Computed values

O$_{4}$ScTa (P-1), +0.5% [100] uniaxial strain by DFT-PBEsol => energy relative to the unstrained cell 0.101 meV/atom, uniaxial stress, positive in tension 1.121 GPa
chalcopyrite InLiSe$_{2}$ by DFT-PBEsol => volume 25.9 Å³/atom
ordered Hf$_{0.5}$Ti$_{0.5}$N (P-6m2), fixed HfZrN$_{2}$ cell by MS2 (remark: doubtful) => mean Fermi velocity 3.772 10⁵ m/s
γ-N$_{3}$Nb$_{4}$, biaxially strained by +3% in the (001) plane by DFT-PBEsol => lattice constant a 4.490 Å, lattice constant c 8.469 Å, density 8.044 g/cm³, mean distance to the nearest neighbour 2.133 Å, shortest distance from Nb to its first shell of neighbours 2.117 Å, longest distance from Nb to its first shell of neighbours 2.246 Å; vs measured: unstrained N3Nb4 (γ, I4/mmm): a = 4.386, c = 8.683 Å; unstrained NbN0.75 (alloy, γ, I4/mmm): density = 8.32 g/cm³ (pycnometric)
B$_{8}$CrMn (C2/m), (001) biaxial strain, ε$_{∥}$ = +1.5%, ε$_{⊥}$ = 0 by DFT-PBEsol => net moment 0.05 μB/atom
GaS, sheet, -1.5% uniaxial strain in its plane, at right angles to a shortest lattice vector by HSE06@PBE => calculated band gap 3.30 eV
Sn2SSe (R-3m) by DFT-PBE => volume 26.6 Å³/atom
ordered ZnSe$_{0.5}$Te$_{0.5}$ (R3m), biaxially strained by +1.5% in the (0001) plane by DFT-PBEsol => lattice constant a 4.207 Å, lattice constant c 20.10 Å, density 5.455 g/cm³, mean distance to the nearest neighbour 2.503 Å, shortest distance from Te to its first shell of neighbours 2.600 Å, longest distance from Te to its first shell of neighbours 2.628 Å
Hf$_{4}$N$_{5}$Nb (Immm) by PET-OMat-S (machine-learned potential) => bulk modulus 261 GPa
10H-SZn (P6$_{3}$mc), initial space group P63mc, form 1 by PET-OMat-S+D3(BJ) (machine-learned potential) => volume 19.5 Å³/atom; vs measured: volume = 19.76 Å³/atom (10-layer polytype, diffraction)
AlInN$_{3}$Sc (P-3m1), P-3m1 ordered phase, 17% dissimilar pairs by WC (remark: doubtful: it includes the strain energy of another functional's geometry) => energy relative to the P-3m1 order with 33% unlike pairs -8.382 meV/atom
AuCuSn$_{8}$ (C222), -1% [100] uniaxial strain by MACE-MPA-0 (machine-learned potential) => volume 25.4 Å³/atom
LaAl4 (I4/mmm) by DFT (LDA) => density of states within about 0.2 eV of the Fermi level 0.493 states/eV per atom
SrLa2TiO6 (R32) by PET-OMat-S (machine-learned potential) => volume 17.7 Å³/atom
ordered MoSe$_{0.5}$Te$_{1.5}$, two-dimensional structure, under an in-plane biaxial strain of +0.75% by DFT (LDA) => density of states within about 0.2 eV of the Fermi level 0.294 states/eV per atom, energy relative to the unstrained cell 1.351 meV/atom, mean in-plane stress, positive in tension 1.545 N/m
TaNbN (Cm), +1.6% biaxial strain in the (001) plane, other dimensions held by LAK => calculated band gap 0.00 eV
ordered Hg$_{0.25}$Zn$_{0.75}$S (Pm), at 4.5 GPa by PBE0@PBE => calculated band gap 3.15 eV
Sb$_{2}$Te$_{3}$ (R-3m) by rev-vdW-DF2 => volume 32.7 Å³/atom; vs measured: volume = 31.97 Å³/atom (302 K, diffraction)
SrCd2As2 (P-3m1), +3% uniaxial strain along [1-100] by optB88-vdW (remark: doubtful: the differences between the cells may be largely numerical noise or rounding; without LO-TO splitting) => top optical phonon 166 cm-1
CaCd$_{2}$Mg$_{2}$O$_{6}$Zn (Cm) by r²SCAN+D3(BJ)-ATM (remark: doubtful) => hole mass (harmonic mean over directions) 2.528 m_e
Ge2Bi2Te5 (Cm) by DFT-PBE => shortest distance from Bi to its first shell of neighbours 2.962 Å, longest distance from Bi to its first shell of neighbours 3.406 Å
ordered Sn$_{0.25}$Ge$_{0.75}$O$_{2}$ (C2/m), uniaxially strained by +1% along [001], zero transverse strain by DFT (LDA) => mean electron mass 0.22 m_e
Cr$_{2}$Fe$_{3}$O$_{8}$ (Cmce) by PBE+U => largest spin moment on one atom 4.260 μB
O$_{17}$Rb$_{3}$Ti$_{7}$V (Cm) by PBE+U => energy of formation -3.21 eV/atom
AgRbS (I4/mmm) by DFT-PBE => density 3.293 g/cm³, mean distance to the nearest neighbour 2.688 Å, lattice constant a 11.66 Å, lattice constant c 6.686 Å, mean distance from the S site to its 2 nearest neighbours 2.359 Å
AuInS$_{2}$, two-dimensional structure, fixed AuInSe$_{2}$ cell by DFT-PBE (remark: doubtful) => density of states within about 0.2 eV of the Fermi level 0.141 states/eV per atom
Mn2NiO3 (P-3m1), -2.4% uniaxial strain along [0001] by DFT-PBEsol => mean transverse strain 0.525 %
B$_{12}$C$_{2}$Ge (Cm) by DFT-PBEsol (remark: doubtful) => hole mass (harmonic mean over directions) 0.691 m_e
AlBN$_{2}$ (R3m), biaxially strained by +2% in the (0001) plane by HSE06@PBE => calculated smallest direct gap 5.443 eV
CdO$_{2}$Sn (P2$_{1}$/m), at 2 GPa by DFT (r2SCAN) => volume 16.6 Å³/atom
FeRhNiAl (Pmmm) by DFT-PBEsol => density 8.250 g/cm³, mean distance to the nearest neighbour 2.530 Å, lattice constant a 3.319 Å, lattice constant b 3.820 Å, lattice constant c 3.880 Å, mean distance from the Ni site to its 12 nearest neighbours 2.602 Å
CrNa$_{2}$O$_{6}$Ti (P4/mmm) by DFT-PBEsol => density of states within about 0.2 eV of the Fermi level 0.270 states/eV per atom